r²SCAN run on InSn₂ (C2/m) finished: V/N = 27.1 Å^3/atom
r²SCAN-L run on CaRu2GeAs (I4mm), -0.5% biaxial strain in the (100) plane finished: V/N = 18.1 Å^3/atom
HSE run on Li₂CdSiSe₃Te (Cm) finished: V/N = 25.4 Å^3/atom
GGA-PBEsol run on Zr₅Ru₃ (P4/mmm), -2.25% uniaxial strain along [110] finished: V/N = 17.9 Å^3/atom
r²SCAN run on NaScPb₂O₆ (R3), +1% biaxial strain in the (10-10) plane finished: V/N = 13.4 Å^3/atom
rev-vdW-DF2 run on stannite Cu₂ZnGeS₄ finished: V/N = 19.1 Å^3/atom
PBE0 run on HgAsP (R3m) (remark: doubtful: it relaxed to a cell whose proportions differ from the given one's by over 8%) finished: V/N = 26.8 Å^3/atom
optB86b-vdW run on In3Al3As2Sb4 (P3m1) finished: V/N = 30.4 Å^3/atom
r²SCAN+rVV10 run on WTe₂ (R3m) finished: V/N = 25.9 Å^3/atom
r²SCAN+D4 run on CuBC₄N₄ (P4̄3m), -4.5% uniaxial strain along [001] finished: V/N = 15.4 Å^3/atom
GGA-PBEsol run on MnRh (Pm3̄m) finished: V/N = 13.3 Å^3/atom; vs lab value: volume 14.20 Å³/atom (diffraction)
r²SCAN+rVV10 run on Ge3C (P63mc) finished: V/N = 17.0 Å^3/atom
GGA-PBEsol run on Na₂Fe₂OTe₂ (I4/mmm) finished: V/N = 19.3 Å^3/atom
r²SCAN run on Co5In (P-62m) finished: V/N = 12.4 Å^3/atom
PET-OMAD-S (machine-learned potential) run on Na₂MgGeSe₄ (I4̄), at 1 GPa (remark: doubtful: it relaxed to a cell whose proportions differ from the given one's by over 8%) finished: V/N = 25.5 Å^3/atom
DFT-LDA run on Hf2O (P-3m1) finished: V/N = 14.6 Å^3/atom